| Compound | Symmetry | System | Method | V/N [Å3/atom] | experiment |
|---|---|---|---|---|---|
| Aurivillius-phase SrBi2Ta2O9 | Cmc21 | - | r²SCAN | 13.9 | volume = 13.63 Å³/atom (diffraction) |
| NbGe | #225 | - | r²SCAN | 18.0 | - |
| LaTa2Ge2 | I4/mmm | - | r²SCAN | 20.7 | - |
| AlFe₃Nb₂ | #194 | - | r²SCAN | 13.9 | - |
| Y27AlB53 | P-6m2 | no spin | r²SCAN | 12.3 | - |
| UBr3F | C2/m | - | r²SCAN+D4 | 30.4 | - |
| V₂MnAg₂BaO₈ | #147 | - | r²SCAN+U | 13.9 | volume = 13.95 Å³/atom (diffraction) |
| Tc₆Sc₄Si₈P | #1 | without spin polarization | r²SCAN | 14.9 | - |
| Y15Ag16RhSe32 | P1 | - | HSE06 | 24.7 | - |
| VLaGe₃ | #194 | - | r²SCAN+rVV10 | 19.5 | - |
| Sn3S | Pmm2 | - | r²SCAN+rVV10 | 26.5 | - |
| NbTiC | #156 | - | r²SCAN | 13.6 | - |